Simulation summary

CuAlTi2O6 (space group R3), +2.4% biaxial strain in the (0001) plane | PBEsol (remark: without LO-TO splitting) | highest-frequency Γ mode without LO–TO splitting 676 cm⁻¹
trigonal MgHg2S2Se (space group P3m1, No. 156) | SevenNet-0 (machine-learned potential) (remark: without LO-TO splitting) | highest-frequency Γ mode without LO–TO splitting 306 cm⁻¹
SrFBr (space group P63/mmc) | revPBE (remark: without LO-TO splitting) | highest-frequency Γ mode without LO–TO splitting 260 cm⁻¹
AuCu3-type YSn3, in the YPb3 lattice | PET-MAD-S 1.6 (machine-learned potential) (remark: without LO-TO splitting) | highest-frequency Γ mode without LO–TO splitting 112 cm⁻¹
orthorhombic LiSi2N3 (space group Cmc2_1, No. 36), shear strain of +2.25% between the [100] and [001] directions | LDA (remark: without LO-TO splitting) | highest-frequency Γ mode without LO–TO splitting 1071 cm⁻¹
tetragonal ZrSiS (space group P4/nmm, No. 129), under 6 GPa | PBEsol (remark: without LO-TO splitting) | highest-frequency Γ mode without LO–TO splitting 391 cm⁻¹ [observed: ZrSiS (tetragonal PbFCl-type, P4/nmm) at ambient pressure: highest zone-centre phonon 347 cm⁻¹ (single crystal, 300 K, Raman spectroscopy)]
tetragonal ordered Ta0.5Nb0.5Ru (space group P4mm, No. 99) | PET-OMat-S (machine-learned potential) (remark: without LO-TO splitting) | highest-frequency Γ mode without LO–TO splitting 205 cm⁻¹
trigonal ordered Sc0.5Ga0.5N (space group P3m1, No. 156), (11-20) in-plane biaxial strain of +2%, no out-of-plane cell relaxation | PBE (remark: without LO-TO splitting) | highest-frequency Γ mode without LO–TO splitting 576 cm⁻¹